First-principles data

When Fe2AlB2 MAB phase (-0.8% biaxial strain in the (001) plane) is calculated with MACE-MPA-0 (machine-learned potential), the V/N is 8.6 Å³/atom. Experiment gives unstrained Fe2AlB2 (Cmmm) a volume of 9.28 Å³/atom (diffraction).
We ran PBE on Ge2N2O (Cmc21) (+0.5% biaxial strain in the (001) plane) and found that its V/N is 14.5 Å³/atom. When unstrained Ge2N2O (Cmc21) is measured, the volume is 13.68 Å³/atom (diffraction).
We ran HSE06@PBE on Pb3HfSn2O9 (Cmmm) and found that its calculated min. direct gap is 3.822 eV.
We ran PBE on In3Ga2Al3N8 (P3m1) (+2.4% uniaxial strain along [11-20]) and found that its a is 3.313 Å, its unit cell dimension c is 21.61 Å, its D_calc is 5.390 g/cm3, its mean NN distance is 1.977 Å, its distance from aluminum to the closest atom in its first coordination shell is 1.882 Å and its first-shell Al bond distance (max.) is 2.011 Å.
We ran LDA on CsPbBr2Cl (P4/mmm) and found that its minimum optical phonon frequency ω_min at the Γ point (imaginary modes negative) is -46.31 cm⁻¹.
We ran PBE on In2Ga2NSb3 (R3m) and found that its V/N is 28.6 Å³/atom.
When NaLiCrO4 (Cmcm) (+6.75% shear strain between [001] and [100]) is calculated with PBEsol, the hole effective mass m_h* harmonically averaged over directions is 2.930 m₀, the E_strain is 4.953 meV per atom and the shearing stress (τ) is 1.878 GPa.
We ran PBEsol on cubic CaRuO3 (Pm-3m) and found that its D_calc is 5.425 g/cm3, its mean NN distance is 2.095 Å, its a is 3.869 Å and its mean bond length between the Ca site and its 12 nearest neighbours is 2.736 Å.